First-principles data

Q: What does DFT-LDA give for SrCaIr2 (Pmc21) (remark: doubtful: it includes the strain energy of another functional's geometry)?
A: The enthalpy of formation is -0.14 eV/atom.

Task: estimate the MACE-MPA-0 (machine-learned potential) result for Pb2CdHgS3Se (R3m) (1 + 1 superlattice).
Answer: enthalpy of formation -0.38 eV/atom

Q: What does PET-OMAD-S (machine-learned potential) give for Mg2Cd4AlGa (C2/m) (2 + 2 superlattice)?
A: The enthalpy of formation is -0.03 eV/atom.

Task: estimate the PET-MAD-S 1.6 (machine-learned potential) result for Ta2Ti2WRu3 (P4mm) (2 + 2 superlattice).
Answer: enthalpy of formation -0.50 eV/atom

Task: estimate the r²SCAN result for ScSe (P63/mmc).
Answer: enthalpy of formation -1.84 eV/atom

Task: estimate the r²SCAN result for TlAgSe (P4/nmm).
Answer: enthalpy of formation -0.31 eV/atom
In experiments on TlAgSe (Pnma), the formation enthalpy is -74.3 kJ/mol (298 K, EMF).

Task: estimate the rSCAN result for ZrGaSn2 (I4/mmm) (remark: doubtful: it includes the strain energy of another functional's geometry).
Answer: enthalpy of formation -0.20 eV/atom

Task: estimate the SCAN result for Ca2SiGeO6 (Fm-3m) (1 + 1 superlattice).
Answer: enthalpy of formation -2.82 eV/atom

Q: What does GGA-PBEsol give for Lu2SbBi (R-3m)?
A: The enthalpy of formation is -0.89 eV/atom.

Q: What does RPA@r2SCAN give for InN (F-43m)?
A: The enthalpy of formation is -0.03 eV/atom.
When InN (wurtzite, P63mc) is measured, the formation enthalpy is -21 kJ/mol (298 K).

Task: estimate the PET-MAD-S 1.6 (machine-learned potential) result for Au2In2Bi (P-3m1).
Answer: enthalpy of formation -0.16 eV/atom

Task: estimate the r²SCAN result for Ta3Rh (Pm-3n).
Answer: enthalpy of formation -0.36 eV/atom